At the r2SCAN level, a thin (110)-oriented layer of In (about 13 Å thick, with W for the outermost In) shows a workfunction of 5.17 eV.
According to PBE, InGaAsBi [Pmm2] (under +2.4% of biaxial strain in the (100) plane ({100} on the underlying tetragonal axes)) has a D(E) averaged from about 0.4 eV below to about 0.4 eV above EF of 0.187 states/eV per atom.
At the LAK level, the (11-20) face of CuPt-ordered In0.5Al0.5P (4.1 Å film) shows an ionization potential (IP) of 6.10 eV.
At the CHGNet 0.3.0+D3(BJ) (machine-learned potential) level, the (100) surface of tetragonal SrTiO3 [I4/mcm] (11.0 Å film) shows a surface energy γ of 1.21 J/m^2.
According to PBE, the tantalum niobium selenide TaNbSe5 [P2/m] (remark: doubtful: it includes the strain energy of another functional's geometry) has a ΔEf of -0.40 eV/atom.
According to PBE, the (0001) face of α-quartz SiO2 (9.1 Å film) has an ionization potential (IP) of 8.34 eV. Measurements on SiO2 (amorphous) find an ionisation energy of 9.4 eV.
According to HSE06@PBE, the (11-20) face of ordered AlAs0.5P0.5 [P3m1] (7.9 Å film) has a calculated E_gap of 2.52 eV.
According to SevenNet-0 (machine-learned potential), the molybdenum chromium carbide MoCrC2 [P-3m1] has an elastic constant C44 of 110.6 GPa, a ν_VRH of 0.343, a speed of sound (longitudinal, polycrystalline) of 7.165 km/s, a transverse elastic wave velocity in the polycrystal of 3.507 km/s and an elastic Debye temperature θD of 550.1 K.
At the WC level, a neutral titanium-site vacancy (V(Ti)) in titanium silicide TiSi [Cmmm] (32-atom cell, Ti-rich) (remark: doubtful: it includes the strain energy of another functional's geometry) shows a formation energy of 1.83 eV.
According to PBEsol, the strontium platinum silver arsenide Sr2PtAgAs2 [P-6m2] has a min. optical phonon freq. at Γ (imag. as negative) of 57.17 cm-1.
At the LDA level, tungsten on the tantalum site (W(Ta)) in ordered AlTa0.5Nb0.5O4 [Pnc2] (1 in 4) shows a M_tot per cell of 1.003 μB and a maximum local spin moment of 0.617 μB.
According to PET-OMat-S (machine-learned potential), Al2PSb [Cm] has a volume of 25.3 Å3/atom.
According to LDA, the (11-20) surface of ZrTiN2 [R-3m] (9.3 Å film) (remark: doubtful: it includes the strain energy of another functional's geometry) has a surface energy γ of 3.07 J/m^2.
According to PBE+D3(BJ), aluminum on the tin site (Al(Sn)) in zirconium titanium tin telluride ZrTi2SnTe8 [P2/m] (1 in 4) has a D(E) averaged from about 0.4 eV below to about 0.4 eV above EF of 0.495 states/eV per atom.
According to r2SCAN, a (100) film of NbAsP (about 8 Å thick (on the ordered crystal's own axes), with Si for the outermost As) has a D(E) averaged from about 0.2 eV below to about 0.2 eV above EF of 0.388 states/eV per atom.
According to PBE+D3(BJ), arsenic on the sulfur site (As(S)) (next to 3 Ga) in ordered In0.5Ga0.5S [P-3m1] (6.25% As) (remark: doubtful: the moment doesn't fit the electron count, so bands are partly filled on this k-mesh) has a M_tot per cell of 0.562 μB and a maximum local spin moment of 0.100 μB.
At the PBE+D3(BJ) level, a 2D slab of ordered W0.5Mo0.5S1.5Se0.5 [Cm] (1 layer) shows a cleavage energy of 0.55 J/m^2.
According to PBE+D3(BJ), the (001) face of zinc sulfide ZnS [P4_2/mnm] (7.6 Å film) has an ionization potential (IP) of 6.16 eV. In experiments on ZnS (phase not stated), the ionisation energy is 7.5 eV.
According to PBE, aluminum on the zinc site (Al(Zn)) in ordered Mg0.25Zn0.75O [P-43m] (1 in 12) (remark: doubtful) has a M_tot per cell of 0.085 μB and a maximum local spin moment of 0.002 μB.
According to LDA, a sheet of α-SnO [P4/nmm] (1 layer) has a cleavage energy of 0.57 J/m^2.
According to r2SCAN, aluminum on the germanium site (Al(Ge)) in ordered Ge0.75Si0.25O2 [R-3] (1 in 6) has a M_tot per cell of 0.999 μB and a maximum local spin moment of 0.097 μB.
At the HSE06 level, Bi2SSe2 [R-3m] shows a calculated E_gap of 0.57 eV.
At the LDA level, ordered AgSbTe1.5Se0.5 [I4/mmm] (remark: doubtful: it includes the strain energy of another functional's geometry) shows an enthalpy of mixing ΔH_mix from the P4/mmm end members AgSbTe2 and AgSbSe2 of 5.557 meV atom⁻¹.
At the PBEsol level, Ca2CuAl7 [P4mm] shows a unit-cell parameter a of 4.144 Å and a c lattice constant of 11.35 Å.
At the PBEsol level, Se substituting for I in Cs3RbBr2I2 [R-3m] (1 in 8) shows a M_tot per cell of 1 μB.
At the PBEsol level, monoclinic KO3Cl shows a calculated Eg^dir of 5.395 eV. Experimentally, it has a band gap of 8.0 eV (reflection and photoemission yield spectra).
According to PBE, a neutral yttrium-site vacancy (V(Y)) (site 2 of 2) in lanthanum yttrium phosphide LaY3P4 [I4/mmm] (32-atom cell) has a mean radial shift ⟨Δr⟩ of the defect's first neighbours (negative if inward) of 0.080 Å and a maximum host-atom displacement Δr_max of 0.105 Å.
At the LDA+U level, the (001) surface of rutile NiF2 [P42/mnm] (7.7 Å film) (remark: doubtful: it includes the strain energy of another functional's geometry) shows a surface energy γ of -0.26 J/m^2.
According to HSE06, a 2D slab of ScBi3S2Se2Te2 (remark: doubtful) has an EA of 4.65 eV.
At the PBE level, the (100) face of ThCr2Si2-type ScCo2Si2 (7.5 Å film) (remark: doubtful: it includes the strain energy of another functional's geometry) shows a surface energy γ of 2.27 J/m^2.
According to SevenNet-0 (machine-learned potential), sulfur on the tellurium site (S(Te)) in antifluorite Rb2Te [Fm-3m] (1 in 8) has a ΔE_sub of 0.21 eV.
According to HSE06, the (11-20) face of ordered CdS0.5Te0.5 [P3m1] (4.3 Å film) has an ionization potential (IP) of 6.31 eV.